rhombohedral HfHTeCl in R3m; r²SCAN+rVV10; calculated min. direct gap (incl. SOC): 2.00 eV
orthorhombic MgCdTe2 in Pmc21; r²SCAN+rVV10; calculated min. direct gap (incl. SOC): 1.82 eV
Cu2WO4 in P-1; DFT (r2SCAN); calculated min. direct gap (incl. SOC): 1.25 eV [experiment: Cu2WO4 (P1): band gap 1.97 eV (powder, diffuse reflectance)]
orthorhombic LiHgSI in Pmma; r²SCAN+rVV10; calculated min. direct gap (incl. SOC): 2.38 eV
monoclinic Bi2TeSeI2 in Pm; r²SCAN+rVV10; calculated min. direct gap (incl. SOC): 0.74 eV
orthorhombic Au(O2)F in C2221; r²SCAN+rVV10; calculated min. direct gap (incl. SOC): 1.35 eV
monoclinic Sr2ZnTeO6 in C2/m; DFT (r2SCAN); calculated min. direct gap (incl. SOC): 2.42 eV [experiment: band gap 4.14 eV (powder, 298 K, diffuse reflectance)]
orthorhombic Tl2AgSrBr5 in Cmc21; r²SCAN+rVV10; calculated min. direct gap (incl. SOC): 2.98 eV
monoclinic perovskite BiScO3; DFT (r2SCAN); calculated min. direct gap (incl. SOC): 3.09 eV
PbTcO4Br in C2/m; r²SCAN+rVV10; calculated min. direct gap (incl. SOC): 2.10 eV
monoclinic PbSbS2Cl in P21/m; r²SCAN+rVV10; calculated min. direct gap (incl. SOC): 1.68 eV
monoclinic BaPt2P3 in P21/c; DFT (r2SCAN); calculated min. direct gap (incl. SOC): 0.58 eV